Simulation summary

PBEsol gives a slab cut parallel to the (110) plane of thallium iodide (roughly 15 angstroms thick) a lattice constant a of 4.137 Å, a b of 5.851 Å, an avg. NN distance r_NN of 3.496 Å and a vertical distance between the top and bottom atoms of 11.66 Å.
PBEsol gives MgGa2GeN4 in I-4 a lattice constant a of 4.504 Å and a c-axis length of 9.098 Å.
r2SCAN predicts that TaNb3AsP3 in Pmm2 has a lattice constant a of 3.357 Å, a b of 3.369 Å and a c-axis length of 11.54 Å.
PBE gives Hf substituting for Ti in TiS in P-6m2 (1 in 18) a lattice constant a of 3.276 Å, a c-axis length of 3.233 Å, an average distance from the impurity site to the 6 nearest atoms of 2.531 Å and a relative change in volume per atom of 1.004 %.
PBEsol gives Ni substituting for Cu (Ni_Cu) (site 5 of 6) in Co₄Cu₃ in P3m1, no. 156 (with 5.56% nickel) a lattice constant a of 2.469 Å, a c-axis length of 28.54 Å, an average distance from the impurity site to the 12 nearest atoms of 2.489 Å and a relative change in volume per atom of -0.179 %.
When CrB2 (P6/mmm) is measured, a = 2.969 Å (hexagonal). PBEsol gives AlB2-type chromium diboride a lattice constant a of 2.987 Å and a c-axis length of 2.884 Å.
r2SCAN gives Cd substituting for Ga (Cd_Ga) in ordered IrIn₁.₂₅Ga₀.₇₅ in P4̄3m, no. 215 (1/6 substitution) a lattice constant a of 6.216 Å, an average distance from the impurity site to the 4 nearest atoms of 2.770 Å and a relative change in volume per atom of 1.226 %.
rev-vdW-DF2 predicts that GeBiSbTe₄ in R3m, no. 160 has a lattice constant a of 4.321 Å and a c-axis length of 41.33 Å.
Measurements on LaAu (Cmcm) find a = 3.95, b = 11.2, c = 4.78 Å (on the paper's own axes). r2SCAN predicts that LaAu in Cmcm, no. 63 has a lattice constant a of 3.985 Å, a b of 11.53 Å, a c-axis length of 4.817 Å, a ρ of 10.08 g cm⁻³, an avg. NN distance r_NN of 3.158 Å and a closest atom–atom distance of 3.142 Å.
PBEsol gives MgNi4S6 in R-3 a lattice constant a of 5.816 Å, a c-axis length of 16.00 Å, a ρ of 4.799 g cm⁻³, an avg. NN distance r_NN of 2.298 Å and a closest atom–atom distance of 2.278 Å.
In the lab, MnAu2 (I4/mmm) shows a = 3.359, c = 8.746 Å (C11b) and a density of 15.33 g/cm³ (body-centred tetragonal, powder, Debye-Scherrer X-ray diffraction). PBEsol gives MnAu₂ in I4/mmm, no. 139 a lattice constant a of 3.345 Å, a c-axis length of 8.698 Å, a ρ of 15.32 g cm⁻³, an avg. NN distance r_NN of 2.746 Å and a closest atom–atom distance of 2.746 Å.
rev-vdW-DF2 predicts that GeBi₂Se₂Te₂ in R3m, no. 160 has a lattice constant a of 4.223 Å, a c-axis length of 40.42 Å, a ρ of 7.211 g cm⁻³, an avg. NN distance r_NN of 2.931 Å and an average interlayer spacing of 13.47 Å.
PBE gives Y4CdAs4S in R3m a lattice constant a of 4.520 Å, a c-axis length of 55.30 Å, a ρ of 4.072 g cm⁻³, an avg. NN distance r_NN of 2.718 Å and a closest atom–atom distance of 2.615 Å.
PBE gives VPtNi in Imm2 a lattice constant a of 2.688 Å, a b of 3.658 Å, a c-axis length of 8.021 Å, a ρ of 12.83 g cm⁻³, an avg. NN distance r_NN of 2.606 Å and a closest atom–atom distance of 2.595 Å.
PBE predicts that Mg substituting for Ag (Mg_Ag) in AgCuIn₄ in I422, no. 97 (1/4 substitution) has a lattice constant a of 6.935 Å, a c-axis length of 5.519 Å, an average distance from the impurity site to the 10 nearest atoms of 2.939 Å and a relative change in volume per atom of 1.027 %.
PBE predicts that ordered Sn₀.₁₂₅Ge₀.₆₂₅Si₀.₂₅ in Cm, no. 8 has a lattice constant a of 8.206 Å, a b of 8.201 Å, a c-axis length of 7.078 Å and a cell angle beta (conventional cell) of 125.3 degrees.
PBE gives Zn substituting for Ga in zinc-blende GaP in F-43m (1 in 16) a lattice constant a of 5.501 Å, an average distance from the impurity site to the 4 nearest atoms of 2.370 Å and a relative change in volume per atom of -0.233 %.
PBE predicts that B substituting for N (B_N) (next to 2 Ti and 4 Zr) in ordered Zr₀.₅Ti₀.₅N in P4/mmm, no. 123 (1/16 substitution) has a lattice constant a of 3.163 Å, a c-axis length of 4.450 Å, an average distance from the impurity site to the 6 nearest atoms of 2.234 Å and a relative change in volume per atom of 1.205 %.
PBE gives huntite-type YFe3B4O12 in R32 (remark: not the ground state) a lattice constant a of 9.640 Å and a c-axis length of 7.648 Å.
r2SCAN predicts that MgRuN₂ in R3m, no. 160 has a lattice constant a of 3.248 Å and a c-axis length of 16.07 Å.
PBE predicts that K substituting for Ca (K_Ca) in cubic perovskite calcium stannate in Pm3̄m, no. 221 (1/8 substitution) has a lattice constant a of 4.072 Å, an average distance from the impurity site to the 12 nearest atoms of 3.010 Å and a relative change in volume per atom of 0.648 %.
r2SCAN gives PdAl₂ in Fm3̄m, no. 225 a lattice constant a of 5.901 Å, a ρ of 5.185 g cm⁻³, an avg. NN distance r_NN of 2.555 Å and a closest atom–atom distance of 2.555 Å.
PBEsol predicts that N substituting for O (N_O) (site 5 of 6) in ZrTiSi₂O₈ in Pm, no. 6 (with 6.25% nitrogen) has a lattice constant a of 5.239 Å, a b of 5.779 Å, a c-axis length of 7.708 Å, an average distance from the impurity site to the 2 nearest atoms of 1.704 Å and a relative change in volume per atom of 3.206 %.
r2SCAN gives La substituting for Sr in tetragonal SrC2 in I4/mmm (1 in 8) a lattice constant a of 4.071 Å, a c-axis length of 6.758 Å, an average distance from the impurity site to the 10 nearest atoms of 2.853 Å and a relative change in volume per atom of -2.140 %.